Calculated properties

compound, space group, case, functional, volume [Å3/atom], lab value
RhCu2Ag2, "C2/m, no. 12", -, HSE06, 14.6, -
Ca4Cu4As2BiSb, "Imm2, no. 44", -, GGA-PBEsol, 21.3, -
In5GaP6, "P3m1, no. 156", -, r²SCAN, 24.8, -
AgAuS2, "C2/m, no. 12", -, GGA-PBEsol, 19.6, -
TiIr, P4/mmm, -, GGA-PBEsol, 14.6, volume 14.74 Å³/atom (diffraction)
NbCo3Al2, "P4/mmm, no. 123", -, LDA, 11.8, -
Ga3AlAs2Sb2, R3m, -2% uniaxial strain along [1-100], Hartree-Fock, 26.6, -
Pd2PtAu, "P4/mmm, no. 123", -, N12, 15.5, -
Ba3MoO6, C2/m, -1% biaxial strain in the (010) plane, r2SCAN+D3(BJ), 16.5, -
TiPtNiZn, "I-4m2, no. 119", -, LDA, 13.0, -
TiMoGeSi3, C2, -, r²SCAN, 14.1, -
As2Se3, "C2/m, no. 12", uniaxially strained by -1.5% along [010], HSE06+D3(BJ), 22.2, unstrained As2Se3 (C2/m): volume 23.13 Å³/atom (diffraction)
Nb3Rh, Pm-3n, +0.75% biaxial strain in the (001) plane, GGA-PBEsol, 16.8, unstrained Nb3Rh (Pm-3n): volume 16.73 Å³/atom (diffraction)
Pt3Sn4, "C2/m, no. 12", -, MACE-MPA-0 (machine-learned potential), 21.4, -
Zr2Mo3Cr, "R-3m, no. 166", -, r²SCAN, 17.4, -
GdScO2, "R-3m, no. 166", -, SevenNet-l3i5 (machine-learned potential), 17.8, -